With EAM (force field), we obtain for AgPtAu2 [P-6m2] a lowest zone-center optical phonon frequency (negative if imaginary) of 35.44 1/cm.
Calculations on orthorhombic lanthanum orthochromite [Pnma] with PBE (remark: not the ground state) yield a lowest zone-center optical phonon frequency (negative if imaginary) of 82.79 1/cm.
Calculations on trigonal ordered Ga$_{0.5}$Al$_{0.5}$N [P3m1] (+1.5% equibiaxial strain in (10-10), other strain components zero) with PBEsol yield an average distance from each atom to its closest neighbor of 1.930 Å, a shortest bond length from N to its first coordination sphere of 1.919 Å and a longest N bond length in the first coordination shell of 1.988 Å.
Calculations on tetragonal lead(II) titanate (ε_[001] = -0.8%, uniaxial) with revPBE yield a V/N of 14.6 A^3/atom. As measured, unstrained PbTiO3 (P4mm) has a volume of 12.68 Å³/atom (298 K, diffraction).
With r²SCAN+rVV10, we obtain for InGa2Al3N6 [Cm] (+2.4% biaxial strain in the (010) plane) a calculated direct gap E$_g$,dir of 1.956 eV.
With MACE-MPA-0+D3(BJ) (machine-learned potential), we obtain for monoclinic zirconium chloride [P2/c] (ε_[010] = -4.5%, uniaxial) a strain energy of 3.744 meV per atom and a uniaxial normal stress (compression negative) of -1.010 GPa.
With PBEsol, we obtain for fcc copper a bulk modulus B of 164 GPa. Experiment gives it a bulk modulus of 137 GPa (300 K).
Calculations on rhombohedral KBe$_2$BO$_3$F$_2$ [R-3c] with r²SCAN yield a V/N of 11.6 A^3/atom. As measured, KBe2BO3F2 (R-3c) has a volume of 11.75 Å³/atom (291 K, diffraction).